In experiments on MgF2 (P42/mnm), the band gap is 12.4 eV (reflectance). tetragonal magnesium fluoride was studied in HSE06@PBE, where its theoretical electronic band gap equals 9.46 eV.
Se substituting for S in a sheet of TaS2 (1 in 24) was studied in GGA-PBEsol, where its density of states within about 0.4 eV of the Fermi energy equals 0.438 states/eV per atom.
The (010) surface plane of aluminum gallium arsenide AlGa5As6 in No. 8 (12.2 Å thick film) was studied in HSE06@PBE, where its ionization potential equals 5.35 eV.
Within LDA, Sn2Pb2P2BrCl in No. 10 (remark: doubtful: it includes the strain energy of another functional's geometry) is found to have a SnPbPBr–SnPbPCl mixing energy (P2/m endmembers as reference) of -0.030 meV/atom.
Within MEAM (force field), NiCu2 in Fm-3m is found to have a volume of 13.6 Å³/atom.
Within r²SCAN, the (110) surface plane of Mg-Ni-Ga compound MgNi2Ga in No. 225 (6.2 Å thick film) is found to have a density of states within about 0.2 eV of the Fermi energy of 0.559 states/eV per atom.
Al2PSb in R3m was studied in GGA-PBEsol, where its volume equals 24.6 Å³/atom.
SnHf2TiO8 in P3m1 was studied in MS2, where its me* equals 1.11 mₑ.
Carbon at the nitrogen position (next to 4 Sc and 2 Y) in yttrium scandium nitride Y2Sc3N5 in No. 71 (1 in every 15 substituted) was studied in r²SCAN, where its theoretical widest gap in the density of states around EF equals 0.258 eV and its theoretical energy of the lowest unoccupied state relative to the highest occupied state equals 0.000 eV.
Within GGA-PBE, the γ-titanium aluminide(110) surface in No. 123 (8.0 Å thick film) is found to have an average distance from each atom to its closest neighbor of 2.783 Å, a height difference between the highest and lowest nuclei in the film of 5.951 Å and a closest atom–atom distance of 2.779 Å.
Within GGA-PBE, cobalt at the copper position in barium yttrium copper oxide BaYCu2O5 in No. 123 (1 in every 8 substituted) (remark: doubtful) is found to have a net spin magnetisation per cell of 0.483 μ_B.
Within CHGNet 0.3.0 (machine-learned potential), the (001) surface plane of hafnium titanium nitride Hf2TiN3 in No. 71 (14.0 Å thick film) is found to have a surface energy per unit area of 1.24 J/m^2.